Computed values

1. Y$_{2}$Pd$_{12}$BiP (space group I4/mmm, No. 139): SevenNet-0 (machine-learned potential) V/N 17.2 Å^3/atom
2. Hf$_{4}$Cu$_{3}$ (space group I4/mmm, No. 139): SOGGA V/N 16.9 Å^3/atom
3. Ba$_{2}$Pd$_{4}$AuBi$_{3}$ (space group P$\bar{4}$m2, No. 115): DFT (r2SCAN) V/N 25.5 Å^3/atom
4. hexaiodobenzene (C$_{6}$I$_{6}$), biaxially strained by -2.25% in the (001) plane: rVV10 V/N 24.2 Å^3/atom [lab value: unstrained C6I6 (P21/c): volume 25.07 Å³/atom (100 K, diffraction)]
5. Pb$_{2}$CdSnS$_{4}$ (space group P4/mmm, No. 123): DFT (PBEsol) V/N 23.9 Å^3/atom
6. Fe2Ni9As (space group P4/mmm), at 5 GPa: DFT (r2SCAN) V/N 10.8 Å^3/atom
7. Au$_{2}$AgIn (space group I4/mmm, No. 139): optB86b-vdW V/N 18.4 Å^3/atom
8. NiAuAl4 (space group P3m1): DFT (PBEsol) V/N 14.9 Å^3/atom
9. SrRh$_{6}$Sn$_{3}$As (space group P$\bar{6}$m2, No. 187): PET-OMAD-S (machine-learned potential) V/N 17.4 Å^3/atom
10. Ti$_{3}$Co$_{2}$RuSi$_{3}$ (space group Cm, No. 8): DFT (PBEsol) V/N 14.7 Å^3/atom
11. Fe$_{4}$CoTl$_{5}$ (space group P4/mmm, No. 123): DFT (PBEsol) V/N 16.5 Å^3/atom
12. Hf$_{2}$Pd$_{2}$GaBi (space group P$\bar{4}$m2, No. 115): PET-OMat-S+D3(BJ) (machine-learned potential) V/N 20.5 Å^3/atom
13. CuAg3Hg2Si2S8 (space group P1): PET-MAD-S 1.6 (machine-learned potential) V/N 21.6 Å^3/atom
14. Ta$_{4}$Mo$_{3}$Ir (space group Pmmm, No. 47), biaxially strained by +0.8% in the (001) plane: r²SCAN+SOC V/N 16.6 Å^3/atom
15. SrZnBiSb (space group I4/mmm): DFT (r2SCAN) V/N 29.1 Å^3/atom
16. Ti$_{3}$NiS$_{6}$ (space group R$\bar{3}$, No. 148), under uniaxial strain of +1.5% in the [1$\bar{1}$00] direction: PET-OMAD-S (machine-learned potential) V/N 16.1 Å^3/atom [lab value: unstrained Ti3NiS6 (R-3): volume 16.95 Å³/atom (diffraction)]